formula & symmetry & system & observed & functional & remark & result \\
\hline
MgCd4Hg3Se8 & P3m1 & - & - & PBEsol & - & bulk modulus 51 GPa \\
B$_5$N$_2$P$_2$As & I-4m2 & uniaxially strained by -2% along [001] & - & PBEsol & - & lowest optical phonon at the zone centre (negative if imaginary) 170.3 cm⁻¹ \\
Zr$_3$IrCu$_2$Zn$_3$ & P-62m & - & - & MACE-MPA-0 (machine-learned potential) & - & lowest optical phonon at the zone centre (negative if imaginary) 71.79 cm⁻¹ \\
Cs$_4$Na$_4$PoTe$_3$ & I4mm & - & - & PBEsol & - & lowest optical phonon at the zone centre (negative if imaginary) 36.49 cm⁻¹ \\
Sc2ZnGeO6 & R3 & +5.4% shear strain between [11-20] and [1-100] & - & r2SCAN & - & static dielectric constant 18 \\
SrPtGa$_2$Si & I4mm & at the lattice parameters of SrPtAl$_2$Si & - & r2SCAN & - & resistivity from phonons at 300 K (in the basal plane) 17.68 μΩ cm; resistivity from phonons at 300 K (along c) 20.20 μΩ cm; electron-phonon coupling constant λ 0.482; electrons' mean free path at 300 K 7.638 nm \\
ZnHfO$_3$ & Amm2 & - & - & HSE06 & - & calculated band gap 4.0 eV \\
NaHSe & P21/m & - & - & CAM-B3LYP & without LO-TO splitting & highest zone-center phonon frequency 2422 cm-1 \\
monoclinic BaBiO3 & C2/m & +2% biaxial strain in the (001) plane & BaBiO3 (monoclinic distorted perovskite, C2/m): a = 6.182, b = 6.136, c = 8.663 Å (ceramic, 300 K, X-ray powder diffraction, on the paper's own axes); unstrained BaBiO3 (orthorhombic): density 7.88 g/cm³ & r2SCAN & - & lattice constant a 10.86 Å; lattice constant b 6.274 Å; lattice constant c 6.179 Å; density 7.731 g/cm³; mean distance to the nearest neighbour 2.267 Å; shortest distance from O to its first shell of neighbours 2.136 Å \\
FePt2Cu & P4/mmm & - & - & HSE06 & - & lowest optical phonon at the zone centre (negative if imaginary) 73.68 cm⁻¹ \\
Ni$_2$AuCd & P4/mmm & [100] axis strained by +1%, remaining dimensions unchanged & - & HSE06 & - & calculated band gap 0.0 eV \\
PdSeO4 & C2/c & +2.4% uniaxial strain along [100] & - & PBEsol & - & volume 16 Å³/atom \\